r2SCAN run on Pd6Ge2S (P-62m, hexagonal) finished: average volume per atom = 14.9 Å³/atom
PBEsol run on Rh2SrSiGe (P4/nmm, tetragonal) finished: average volume per atom = 17.7 Å³/atom
r2SCAN run on SnBi4SiO10 (Cm, monoclinic) finished: average volume per atom = 15.1 Å³/atom
PET-OMat-S (machine-learned potential) run on Zr2PdCo3Si4 (C222, orthorhombic) finished: average volume per atom = 14.2 Å³/atom
vdW-DF3-opt2 run on GaBN2 (Amm2, orthorhombic) finished: average volume per atom = 11.1 Å³/atom
SevenNet-l3i5 (machine-learned potential) run on MgNi4Ga3 (R-3m) finished: average volume per atom = 12.7 Å³/atom
rev-vdW-DF2 run on tolbachite (CuCl2) finished: average volume per atom = 21.4 Å³/atom; vs expt.: volume = 21.92 Å³/atom (diffraction)
r2SCAN run on Mo3Ti3Ge2Si (P-62m, hexagonal) finished: average volume per atom = 15.4 Å³/atom
PBEsol run on SnPdSe2 (R-3m, rhombohedral) finished: average volume per atom = 20.8 Å³/atom
r2SCAN run on Y2SeSTe (Imm2, orthorhombic) finished: average volume per atom = 31.3 Å³/atom
PBEsol run on BiSc2O2 (I4/mmm, tetragonal) finished: average volume per atom = 16.7 Å³/atom
PBEsol run on MoNb5Si2 (P-4m2, tetragonal) finished: average volume per atom = 15.8 Å³/atom